Within PBEsol+U+D3(BJ), Li$_{5}$CuO$_{4}$ [C2/m] is found to have a mean atomic volume of 9.2 Å³/atom. Within r2SCAN+D4, Ca$_{2}$ZnCdSi$_{2}$ [C2/m] is found to have a mean atomic volume of 22.0 Å³/atom. Within PET-OMat-S (machine-learned potential), TaIrNi [P6$_{3}$/mmc] is found to have a mean atomic volume of 14.3 Å³/atom. Ag$_{2}$CuPSe$_{4}$ [I$\bar{4}$] was studied in r2SCAN+D3(BJ), where its mean atomic volume equals 22.8 Å³/atom. Within WC, LaInF6 [Fm-3m] is found to have a mean atomic volume of 21.2 Å³/atom. Within TM, Cu3Au-type VIr$_{3}$ is found to have a mean atomic volume of 13.7 Å³/atom. As measured, it has a volume of 13.85 Å³/atom (diffraction). Nb$_{2}$Ru$_{2}$CN$_{2}$ [Imm2] was studied in HSE03, where its mean atomic volume equals 11.1 Å³/atom. Within MACE-MPA-0+D3(BJ) (machine-learned potential), InGa$_{7}$Se$_{6}$S$_{2}$ [P3m1] is found to have a mean atomic volume of 24.6 Å³/atom. Within rVV10, GeSnS$_{3}$Te [P3m1] is found to have a mean atomic volume of 23.9 Å³/atom. ZnPt$_{2}$In [Cmcm] was studied in SevenNet-0 (machine-learned potential), where its mean atomic volume equals 16.5 Å³/atom. TiFe$_{2}$Si [Fm$\bar{3}$m] was studied in BEEF-vdW, where its mean atomic volume equals 11.5 Å³/atom. Within Hartree-Fock, Sn$_{3}$PtS$_{7}$Te [R3m] is found to have a mean atomic volume of 25.0 Å³/atom. Mg$_{2}$ScCu [F$\bar{4}$3m] was studied in DFT (PBEsol), where its mean atomic volume equals 18.2 Å³/atom. Within PET-OMAD-S (machine-learned potential), SnZn$_{4}$Te$_{2}$Se$_{3}$ [Cm] is found to have a mean atomic volume of 26.2 Å³/atom. Within DFT (PBEsol), La$_{3}$RuZn$_{2}$ [P4/mmm] (-1.6% biaxial strain in the (001) plane) is found to have a mean atomic volume of 23.8 Å³/atom. Within DFT (r2SCAN), MgZrRu$_{4}$ [F$\bar{4}$3m] (+3% biaxial strain in the (001) plane) is found to have a mean atomic volume of 16.2 Å³/atom. MgSiF6 [Fm-3m] was studied in SevenNet-0 (machine-learned potential), where its mean atomic volume equals 12.7 Å³/atom. HgSn3Te3Se [Amm2] was studied in DFT (r2SCAN), where its mean atomic volume equals 31.5 Å³/atom. Within MACE-MPA-0 (machine-learned potential), NbRu2Cu [P4/mmm] (remark: doubtful: it relaxed to a cell whose proportions differ from the given one's by over 8%) is found to have a mean atomic volume of 14.4 Å³/atom. Within PET-OMat-S (machine-learned potential), CsKRb$_{2}$Mg$_{4}$Sb$_{4}$ [I4mm] is found to have a mean atomic volume of 35.1 Å³/atom. Within DFT (PBEsol), rocksalt cadmium selenide (-1.2% biaxial strain in the (110) plane) is found to have a mean atomic volume of 22.0 Å³/atom. When unstrained CdSe (P63mc) is measured, the volume is 28.05 Å³/atom (diffraction). Within hybrid DFT (HSE06), Y$_{4}$SbP$_{2}$Se [P2/m] is found to have a mean atomic volume of 24.6 Å³/atom. Within DFT (r2SCAN), Ba$_{6}$ZrSe$_{5}$S$_{3}$ [Fmm2] is found to have a mean atomic volume of 35.7 Å³/atom. Within r2SCAN+D3(BJ), Bi2Te2Se [C2/m] is found to have a mean atomic volume of 33.0 Å³/atom.